Simulation summary

DFT-PBE run on Be (space group P63/mmc, #194) finished: a = 2.277 Å, length of lattice vector c = 3.571 Å, ρ = 1.866 g/cm3, mean nearest-neighbour distance = 2.217 Å, shortest interatomic distance = 2.217 Å; vs expt.: a = 2.29 Å (hexagonal), density 1.85 g/cm³ (HCP, 298 K)
DFT-PBEsol run on SnSi5 (space group P3m1, #156) finished: a = 3.969 Å, length of lattice vector c = 9.760 Å, ρ = 3.232 g/cm3, mean nearest-neighbour distance = 2.384 Å, closest contact distance among atoms other than hydrogen = 2.339 Å
DFT-PBEsol run on MoWS4, 2D sheet finished: a = 3.144 Å, mean nearest-neighbour distance = 2.394 Å, height difference Δz between the highest and lowest atoms = 3.127 Å, average distance between Mo and its 6 nearest neighbours = 2.395 Å, average distance between W and its 6 nearest neighbours = 2.396 Å
PBE+D3(BJ) run on ScSbSe2Te (space group R3m) finished: a = 3.984 Å, length of lattice vector c = 28.62 Å, ρ = 5.728 g/cm3, mean nearest-neighbour distance = 2.791 Å, average layer spacing d_avg = 9.540 Å
DFT-PBE run on Pt4SeS7, Br at the S position (site 1 of 3) in a sheet, 1/21 substitution finished: a = 7.199 Å, height difference Δz between the highest and lowest atoms = 3.152 Å, average distance from the impurity site to the 3 nearest atoms = 2.715 Å, relative change in area per atom = 0.374 %
PBE+D3(BJ) run on 2H-MoS2 (space group P63/mmc, #194), Fe at the Mo position, 1/8 substitution finished: a = 3.146 Å, length of lattice vector c = 12.01 Å, average distance from the impurity site to the 6 nearest atoms = 2.323 Å, atomic volume change ΔΩ/Ω0 = -0.598 %
DFT-PBE run on LiScS2 (space group P3m1), N substituting for S (site 6 of 6), 1 in 18 finished: a = 3.916 Å, length of lattice vector c = 19.69 Å, average distance from the impurity site to the 3 nearest atoms = 2.054 Å, atomic volume change ΔΩ/Ω0 = -3.856 %
DFT-PBEsol run on ZrCr2N3 (space group Fmmm, #69) finished: a = 4.325 Å, lattice constant b = 4.334 Å, length of lattice vector c = 12.59 Å
DFT (LDA) run on Ge3Si5 (space group Cm, #8), B at the Si position (site 3 of 5), 1/20 substitution finished: a = 14.30 Å, lattice constant b = 3.811 Å, length of lattice vector c = 6.635 Å, average distance from the impurity site to the 4 nearest atoms = 2.091 Å, atomic volume change ΔΩ/Ω0 = -2.891 %
DFT-PBEsol run on Ti2HfCN2 (space group Imm2, #44), Fe at the Ti position (site 2 of 2), 1/10 substitution finished: a = 3.086 Å, lattice constant b = 4.319 Å, length of lattice vector c = 9.267 Å, average distance from the impurity site to the 6 nearest atoms = 2.215 Å, atomic volume change ΔΩ/Ω0 = -0.023 %
PBE+D3(BJ) run on WMoS2Te2 (space group P-6m2, #187) finished: a = 3.312 Å, length of lattice vector c = 12.83 Å
DFT-PBEsol run on NaCrSe2 (space group R-3m, #166) finished: a = 3.719 Å, length of lattice vector c = 20.25 Å, ρ = 4.784 g/cm3, mean nearest-neighbour distance = 2.637 Å, shortest interatomic distance = 2.530 Å; vs expt.: a = 3.732, c = 20.237 Å (4 K, diffraction)
PBE+D3(BJ) run on InGa3Te2S2 (space group P3m1, #156) finished: a = 3.927 Å, length of lattice vector c = 16.24 Å
DFT-PBEsol run on NaBS2 (space group P21/c) finished: a = 7.229 Å, lattice constant b = 5.458 Å, length of lattice vector c = 10.79 Å, ρ = 1.633 g/cm3, mean nearest-neighbour distance = 2.045 Å, β (conventional cell) = 110.6 °
DFT-PBE run on MnP-type NiSi finished: a = 5.201 Å, lattice constant b = 3.334 Å, length of lattice vector c = 5.640 Å, ρ = 5.894 g/cm3, mean nearest-neighbour distance = 2.289 Å, shortest interatomic distance = 2.289 Å; vs expt.: a = 5.178, b = 3.331 Å (orthorhombic Pnma, Pnma setting, powder XRD, on the paper's own axes), density 5.86 g/cm³ (B31 (MnP type))
DFT-PBE run on Li5Sn2 (space group R-3m, #166) finished: a = 4.710 Å, length of lattice vector c = 19.75 Å, ρ = 3.572 g/cm3, mean nearest-neighbour distance = 2.783 Å, shortest interatomic distance = 2.767 Å; vs expt.: a = 4.74, c = 19.83 Å (single crystal, X-ray diffraction), density 3.5 g/cm³ (rhombohedral, directly measured density)
DFT-r2SCAN run on La2CuAl7 (space group P4mm, #99) finished: a = 4.313 Å, length of lattice vector c = 10.94 Å
DFT-PBE run on CdZnS2 (space group P3m1, #156), N at the S position (next to 3 Cd and 1 Zn), 25% N-doped finished: a = 3.838 Å, length of lattice vector c = 6.503 Å, average distance from the impurity site to the 4 nearest atoms = 2.224 Å, atomic volume change ΔΩ/Ω0 = -10.24 %
DFT-r2SCAN run on TiTaSi2 (space group P-6m2, #187) finished: a = 2.928 Å, length of lattice vector c = 8.267 Å
PBE+D3(BJ) run on Sn3ZnO4 (space group Pmm2, #25) finished: a = 3.811 Å, lattice constant b = 7.773 Å, length of lattice vector c = 4.703 Å
DFT-PBEsol run on CdZnSe2 (space group R3m, #160) finished: a = 4.127 Å, length of lattice vector c = 20.41 Å, ρ = 5.555 g/cm3, mean nearest-neighbour distance = 2.488 Å, shortest interatomic distance = 2.433 Å
DFT-PBE run on LaY (space group R3m) finished: a = 3.688 Å, length of lattice vector c = 53.19 Å, ρ = 5.433 g/cm3, mean nearest-neighbour distance = 3.601 Å, shortest interatomic distance = 3.540 Å
r2SCAN+D3(BJ) run on Sb4S3Se3 (space group Pmn21) finished: a = 3.909 Å, lattice constant b = 11.73 Å, length of lattice vector c = 11.38 Å, ρ = 5.219 g/cm3, mean nearest-neighbour distance = 2.561 Å, average layer spacing d_avg = 5.868 Å
DFT-PBEsol run on A-La2O3 finished: a = 3.906 Å, length of lattice vector c = 6.040 Å, ρ = 6.779 g/cm3, mean nearest-neighbour distance = 2.419 Å, shortest interatomic distance = 2.349 Å; vs expt.: a = 3.937, c = 6.13 Å (hexagonal), density 6.5 g/cm³
DFT (LDA) run on Mg3Zn5O8 (space group Amm2, #38), Ni at the Zn position (site 1 of 3), 10% Ni-doped finished: a = 3.217 Å, lattice constant b = 12.79 Å, length of lattice vector c = 8.883 Å, average distance from the impurity site to the 4 nearest atoms = 1.926 Å, atomic volume change ΔΩ/Ω0 = -0.307 %
DFT-PBE run on TaWSe4, V substituting for Ta in a sheet, 1 in 6 finished: a = 3.388 Å, lattice constant b = 5.882 Å, height difference Δz between the highest and lowest atoms = 3.410 Å, average distance from the impurity site to the 6 nearest atoms = 2.519 Å, relative change in area per atom = -0.774 %
PBE+D3(BJ) run on HfZrS2Te2 (space group P3m1, #156), I at the Te position (next to 3 Hf), 12.5% I-doped finished: a = 3.755 Å, length of lattice vector c = 12.48 Å, average distance from the impurity site to the 3 nearest atoms = 2.937 Å, atomic volume change ΔΩ/Ω0 = 0.231 %
DFT-PBEsol run on InAlO3 (space group R3c, #161), Ge at the In position, 1/8 substitution finished: a = 5.140 Å, length of lattice vector c = 13.34 Å, average distance from the impurity site to the 6 nearest atoms = 2.080 Å, atomic volume change ΔΩ/Ω0 = -0.364 %
DFT-PBE run on GaAlNAs (space group R3m, #160) finished: a = 3.549 Å, length of lattice vector c = 18.27 Å
PBE+D3(BJ) run on SnSSe (space group P3m1, #156) finished: a = 3.749 Å, length of lattice vector c = 17.83 Å
DFT-PBEsol run on hcp Lu finished: a = 3.449 Å, length of lattice vector c = 5.358 Å, ρ = 10.53 g/cm3, mean nearest-neighbour distance = 3.338 Å, shortest interatomic distance = 3.338 Å; vs expt.: a = 3.516, c = 5.57 Å (hcp, 293 K), density 9.84 g/cm³ (hcp)
DFT-PBEsol run on In2CS (space group R3m, #160), As at the C position, 14.3% As-doped finished: a = 3.860 Å, length of lattice vector c = 19.87 Å, average distance from the impurity site to the 4 nearest atoms = 2.617 Å, atomic volume change ΔΩ/Ω0 = 4.296 %